| Crystal | Symmetry | System | Method | Remark | Result | experimental value |
|---|---|---|---|---|---|---|
| Ca<sub>3</sub>Te<sub>2</sub>Se | Immm, no. 71 | - | DFT (r2SCAN) | - | hole conductivity effective mass (directional harmonic mean) 0.378 m_0 | - |
| Sn<sub>2</sub>Cu<sub>2</sub>Sr | C2/m, no. 12 | - | DFT (r2SCAN) | - | theoretical VBM–CBM gap 0.00 eV | - |
| Co4Al4SiGe3 | I4mm | - | DFT (PBEsol) | - | theoretical VBM–CBM gap 0.00 eV | - |
| Ni<sub>5</sub>Zr | Cmmm, no. 65 | uniaxially strained by -0.8% along [010] | hybrid DFT (HSE06) | without LO-TO splitting | highest phonon wavenumber at q = 0 (without LO–TO splitting) 258 cm^-1 | - |
| W3Ir5 | Amm2 | - | MACE-MPA-0 (machine-learned potential) | - | ΔE<sub>f</sub> -0.31 eV per atom | - |
| Ga<sub>4</sub>CdZnO<sub>8</sub> | C2/m, no. 12 | - | hybrid DFT (HSE06) | - | theoretical VBM–CBM gap 2.72 eV | - |
| BSi<sub>2</sub>As | I-42d, no. 122 | biaxially strained by +0.75% in the (001) plane | DFT (r2SCAN) | without LO-TO splitting | highest phonon wavenumber at q = 0 (without LO–TO splitting) 744 cm^-1 | - |
| CaOBr | C2/m, no. 12 | - | DFT (r2SCAN) | without LO-TO splitting | highest phonon wavenumber at q = 0 (without LO–TO splitting) 814 cm^-1 | - |
| CdAu<sub>2</sub>GeSeSTe<sub>2</sub> | Cm, no. 8 | - | rev-vdW-DF2 | - | ΔE<sub>f</sub> -0.15 eV per atom | - |
| GeSi<sub>2</sub> | I-4m2, no. 119 | uniaxially strained by -2.4% along [001] | DFT (PBEsol) | - | strain energy E<sub>s</sub> 4.097 meV/atom; uniaxial tensile stress (negative in compression) -2.550 GPa | - |
| Cu<sub>5</sub>ZrP | P4/mmm, no. 123 | constrained to the ZrIr<sub>5</sub>P lattice | DFT (PBEsol) | - | near-Fermi-level density of states (DOS, window half-width ≈ 0.2 eV) 0.700 states/eV per atom | - |
| GaBiSe<sub>3</sub> | R3m, no. 160 | - | PET-OMAD-S+D3(BJ) (machine-learned potential) | - | lowest Γ-point phonon frequency excluding acoustic modes (imaginary reported as negative) 50.38 cm^-1 | - |
| TlCuSe | P4/nmm | - | rVV10 | - | volume per atom 23.6 Å3/atom | - |
| CsAlSi | P-6m2 | on the lattice of RbAlSi | rSCAN | - | theoretical minimum direct band gap 0.779 eV | - |
| AlSc<sub>2</sub>N<sub>3</sub> | P-3m1, no. 164 | biaxially strained by -1.5% in the (0001) plane | HSEsol | - | theoretical minimum direct band gap 2.876 eV; strain energy E<sub>s</sub> 8.834 meV/atom; average in-plane stress (σ<sub>xx</sub> + σ<sub>yy</sub>)/2 (tensile > 0) -9.290 GPa | - |
| InAgIrMg | F-43m, no. 216 | - | AM05 | - | volume per atom 16.8 Å3/atom | - |
| B3N2As | I-4m2 | -3.6% uniaxial strain along [001] | GLLB-SC | - | theoretical VBM–CBM gap 1.68 eV | - |
| Zr3V3Au2 | R32 | - | DFT (r2SCAN) | - | near-Fermi-level density of states (DOS, window half-width ≈ 0.4 eV) 0.926 states/eV per atom; highest Γ-point phonon frequency of the simulation cell 299.8 cm^-1; alloy formation enthalpy from the Pm-3n parent compounds V<sub>3</sub>Au and Zr<sub>3</sub>Au 60.05 meV/atom | - |
| Al<sub>2</sub>CuRu | R3m, no. 160 | - | HISS | - | near-Fermi-level density of states (DOS, window half-width ≈ 0.2 eV) 0.283 states/eV per atom | - |
| Si<sub>6</sub>MoWCo<sub>4</sub> | I4/mmm, no. 139 | - | PET-OMat-S (machine-learned potential) | doubtful: the cell is unstable against strain in DFT | elastic tensor component C<sub>11</sub> 242.0 GPa; elastic tensor component C<sub>12</sub> 160.5 GPa; elastic tensor component C<sub>13</sub> 171.0 GPa; elastic tensor component C<sub>33</sub> 303.5 GPa; elastic tensor component C<sub>44</sub> 73.40 GPa | - |
| 3R-copper aluminum dioxide | - | biaxially strained by -3% in the (11-20) plane | DFT (PBEsol) | - | volume per atom 9.5 Å3/atom | unstrained CuAlO2 (R-3m): volume = 10.04 Å³/atom (diffraction) |
| ZnSnSeTe | P6<sub>3</sub>mc, no. 186 | - | vdW-DF | - | ΔE<sub>f</sub> -0.41 eV per atom | - |
| Sc<sub>2</sub>LiO<sub>3</sub>H | Immm, no. 71 | - | DFT (PBEsol) | - | compression modulus 168 GPa | - |
| NaCl-type scandium monosulphide | - | uniaxially strained by +3.6% along [110] | PET-OMat-S (machine-learned potential) | - | strain energy E<sub>s</sub> 5.650 meV/atom; uniaxial tensile stress (negative in compression) 3.068 GPa | - |